Simulation summary

Within DFT-PBE, FePt₂Ni in P4/mmm (remark: not the ground state) is found to have an atomic volume of 13.8 Å^3/atom.
Measurements on PbTe (Fm-3m) find a volume of 33.60 Å³/atom (diffraction). Within r²SCAN+rVV10, PbTe in P6₃/mmc is found to have an atomic volume of 34.7 Å^3/atom.
Ti₄B₃C in Pm ((001) biaxial strain, ε = +2.4%) was studied in DFT-PBE, where its atomic volume equals 10.6 Å^3/atom.
Within DFT-PBE, HfGeSi2O8 in P3m1 (at 1.5 GPa) is found to have an atomic volume of 21.3 Å^3/atom.
Within DFT-PBEsol, GaInAl₂O₆ in P-3m1 is found to have an atomic volume of 10.3 Å^3/atom.
CoPtFe in I4mm was studied in DFT-PBE, where its atomic volume equals 13.0 Å^3/atom.
Within SevenNet-0 (machine-learned potential), Rb₂HgF₄ in I4/mmm (external pressure of 2 GPa) is found to have an atomic volume of 20.6 Å^3/atom.
Within CHGNet 0.3.0 (machine-learned potential), TiTaNbC₃ in I4mm is found to have an atomic volume of 11.0 Å^3/atom.
Y₄SiO₈ in C2/m (external pressure of 1.5 GPa) was studied in CHGNet 0.3.0 (machine-learned potential), where its atomic volume equals 13.9 Å^3/atom.
Within DFT (LDA), Ta₅NbN₃ in Cm ((001) biaxial strain, ε = +2%) is found to have an atomic volume of 13.2 Å^3/atom.
Within PET-MAD-S 1.6 (machine-learned potential), SnSi5 in P3m1 (+0.5% biaxial strain in the (0001) plane) is found to have an atomic volume of 22.5 Å^3/atom.
Within PET-OMat-S (machine-learned potential), V₂Ir₃Cu₃ in P-4m2 (external pressure of 10 GPa) is found to have an atomic volume of 12.7 Å^3/atom.